{"compound": "ScPtNiSn", "space_group": "F-43m", "method": "r2SCAN meta-GGA", "lattice constant a [Å]": 6.410}
{"compound": "In4Ga2As3Sb3", "space_group": "P3m1", "method": "r2SCAN meta-GGA", "lattice constant a [Å]": 4.379, "lattice constant c [Å]": 21.59}
{"compound": "Zn7S4Se3", "space_group": "R3", "method": "r2SCAN meta-GGA", "lattice constant a [Å]": 10.30, "lattice constant c [Å]": 9.538}
{"compound": "NbRh", "space_group": "P4/mmm", "method": "r2SCAN meta-GGA", "lattice constant a [Å]": 2.852, "lattice constant c [Å]": 3.843, "lab value": "a = 2.842, c = 3.809 Å (diffraction)"}
{"compound": "BiAs3", "space_group": "R-3m", "method": "DFT (PBEsol)", "lattice constant a [Å]": 7.999, "lattice constant c [Å]": 10.97, "density [g/cm³]": 7.106, "mean distance to the nearest neighbour [Å]": 2.588, "shortest distance between two atoms [Å]": 2.512}
{"compound": "Bi2PoSe2", "space_group": "R3m", "method": "r2SCAN+D3(BJ)", "lattice constant a [Å]": 4.257, "lattice constant c [Å]": 29.79, "density [g/cm³]": 8.363, "mean distance to the nearest neighbour [Å]": 3.001, "mean spacing of the layers [Å]": 9.929}
{"compound": "Pt7Ag2", "space_group": "P-31m", "system": "Pd at the Pt position (next to 6 Ag and 6 Pt), 1 in 21", "method": "DFT (PBEsol)", "lattice constant a [Å]": 4.784, "lattice constant c [Å]": 6.927, "mean distance from the doped site to its 12 nearest neighbours [Å]": 2.777, "change in volume per atom [%]": -0.131}
{"compound": "Cu3Au-type MnPt3", "method": "DFT (PBEsol)", "lattice constant a [Å]": 3.873, "density [g/cm³]": 18.30, "mean distance to the nearest neighbour [Å]": 2.739, "shortest distance between two atoms [Å]": 2.739, "lab value": "a = 3.9 Å (cP4)"}
{"compound": "chalcopyrite CuBS2", "system": "Ag at the Cu position, 1 in 10", "method": "r2SCAN meta-GGA", "lattice constant a [Å]": 5.031, "lattice constant c [Å]": 9.023, "mean distance from the doped site to its 4 nearest neighbours [Å]": 2.427, "change in volume per atom [%]": 1.529}
{"compound": "Ga2SnTe", "space_group": "I-42d", "method": "r2SCAN meta-GGA", "lattice constant a [Å]": 6.194, "lattice constant c [Å]": 12.50, "density [g/cm³]": 5.345, "mean distance to the nearest neighbour [Å]": 2.658, "shortest distance between two atoms [Å]": 2.625}
{"compound": "CaY2Cu2Al7", "space_group": "C2/m", "method": "r2SCAN meta-GGA", "lattice constant a [Å]": 9.550, "lattice constant b [Å]": 5.514, "lattice constant c [Å]": 9.035}
{"compound": "cubic barium stannate", "space_group": "Pm-3m", "method": "HSE06 hybrid DFT", "lattice constant a [Å]": 4.121, "lab value": "a = 4.117 Å (cubic)"}
{"compound": "VFe4Au", "space_group": "F-43m", "method": "DFT (PBEsol)", "remark": "doubtful", "lattice constant a [Å]": 6.621}
{"compound": "SbTe", "space_group": "P-3m1", "method": "rev-vdW-DF2", "lattice constant a [Å]": 4.340, "lattice constant c [Å]": 23.67, "lab value": "a = 4.26, c = 23.9 Å (BiSe type)"}
{"compound": "MgAg2SnSe4", "space_group": "I-42m", "method": "r2SCAN meta-GGA", "lattice constant a [Å]": 5.940, "lattice constant c [Å]": 12.43}
{"compound": "Ta4Mn", "space_group": "I4/m", "method": "r2SCAN meta-GGA", "lattice constant a [Å]": 7.272, "lattice constant c [Å]": 3.131, "density [g/cm³]": 15.62, "mean distance to the nearest neighbour [Å]": 2.683, "shortest distance between two atoms [Å]": 2.683}